TlAlAu2Ti2 (space group P-4m2) by LDA -> single-crystal elastic constant C13 108.8 GPa, single-crystal elastic constant C33 180.9 GPa, single-crystal elastic constant C44 59.04 GPa, VRH Poisson's ratio 0.335, polycrystalline longitudinal sound velocity 4.367 km s⁻¹, transverse wave speed cT in a polycrystalline solid 2.178 km s⁻¹
TaNb3Ni8 (space group P3m1), +1% biaxial strain in the (10-10) plane, other dimensions held by PBEsol -> electronic DOS in a window of about ±0.4 eV centered on the Fermi energy 1.338 states/eV per atom, strain-induced change in total energy 3.787 meV per atom, ⟨σ∥⟩ (tension positive) 5.095 GPa
Mn3Fe5 (space group I4/mmm) by PBEsol -> average volume per atom 11 A^3/atom
VSb2S6 (space group R3) by SOGGA11 (remark: doubtful: it includes the strain energy of another functional's geometry) -> formation energy -0.2 eV/atom
CrBaSe3 (space group Pm-3m) by AM05 (remark: not the ground state) -> electronic DOS in a window of about ±0.2 eV centered on the Fermi energy 1.073 states/eV per atom, spin polarisation near the Fermi level 71.96 %, highest spin magnetic moment among all atomic sites 2.694 μB
Co2Nb (space group P6_3/mmc), (10-10) biaxial strain, ε = -3% by HSE06 -> electronic DOS in a window of about ±0.4 eV centered on the Fermi energy 0.482 states/eV per atom, spin polarisation near the Fermi level -0.07 %, highest spin magnetic moment among all atomic sites 2.182 μB
Mo2Ru7Co3 (space group Pm) by HSE06 -> electronic DOS in a window of about ±0.4 eV centered on the Fermi energy 0.565 states/eV per atom
C9H5N (space group P-1), at p = 1 GPa by HSE06+D3(BJ) -> calculated bandgap 3.7 eV
SrNa4CO (space group P-6m2) by r2SCAN+rVV10 -> electronic DOS in a window of about ±0.2 eV centered on the Fermi energy 0.265 states/eV per atom
AlGa3Co4 (space group R-3m), at p = 1.5 GPa by r²SCAN -> a-axis lattice constant 4.004 Å, c-axis lattice parameter 19.62 Å, density 8.629 g/cm^3, average distance from each atom to its closest neighbor 2.441 Å, min. Co–1NN distance 2.432 Å, longest Co–X distance (X = first-shell neighbor) 2.474 Å
SnGeSe4 (space group C2/m) by CAM-B3LYP (remark: doubtful) -> strong-absorption edge at α = 10 × 10⁴ cm⁻¹ 3.925 eV, reflectance R at λ = 589 nm 21.16 %, index of refraction n for 589 nm light 2.704, imaginary refractive index (589 nm) 0.000, index of refraction n for 193 nm light 3.471, imaginary refractive index (193 nm) 1.757
AuCo3Hf4 (space group Pm) by r²SCAN -> formation energy -0.3 eV/atom
Cu4Al (space group I4/m) by MS-PBEl -> calculated bandgap 0.0 eV
Ge5S2Se8 (space group C2/m) by r2SCAN+rVV10 -> formation energy -0.2 eV/atom
Cu2PdSi (space group Amm2) by PBEsol -> formation energy -0.3 eV/atom
RbCsBr2I4 (space group R-3m) by r²SCAN -> Debye temperature ΘD from the average sound velocity 87.32 K
CeSi (space group Pnma) by PBEsol -> a-axis lattice constant 8.108 Å, lattice constant b 3.835 Å, c-axis lattice parameter 5.728 Å, density 6.273 g/cm^3, average distance from each atom to its closest neighbor 2.721 Å, min. Ce–1NN distance 2.990 Å [measured: a = 8.301, b = 3.966, c = 5.965 Å (295 K, neutron powder diffraction, on the paper's own axes), density = 5.67 g/cm³ (X-ray density)]
GaAlAu2O4 (space group R-3m) by r²SCAN -> CBM effective mass 0.46 m0
Fe6GaGe (space group P4/mmm), -1.5% biaxial strain in the (001) plane by r2SCAN+SOC -> electronic DOS in a window of about ±0.2 eV centered on the Fermi energy 0.417 states/eV per atom, highest spin magnetic moment among all atomic sites 2.527 μB, maximum absolute local orbital moment 0.048 μB
MnSrSi (space group P4/nmm) by PBEsol -> K0 34 GPa
CeCuIn2 (space group Cmcm) by SevenNet-l3i5 (machine-learned potential) (remark: doubtful: it relaxed to a cell whose proportions differ from the given one's by over 8%; without LO-TO splitting) -> highest-frequency Γ mode without LO–TO splitting 158 cm⁻¹
FeSi2 (space group Fm-3m), (111) biaxial strain, ε = +1% by vdW-DF-cx -> average volume per atom 13 A^3/atom [measured: unstrained FeSi2 (P4/mmm): volume = 12.88 Å³/atom (diffraction)]
K5RbP2 (space group P3m1) by r²SCAN -> single-crystal elastic constant C33 33.75 GPa, single-crystal elastic constant C44 5.40 GPa, VRH Poisson's ratio 0.298, polycrystalline longitudinal sound velocity 3.577 km s⁻¹, transverse wave speed cT in a polycrystalline solid 1.919 km s⁻¹, Debye temperature ΘD from the average sound velocity 193.5 K
CO2 (space group Pbcn) by PET-MAD-S 1.6+D3(BJ) (machine-learned potential) -> average volume per atom 14 A^3/atom [measured: CO2 (Pa-3): volume = 14.82 Å³/atom (150 K, diffraction)]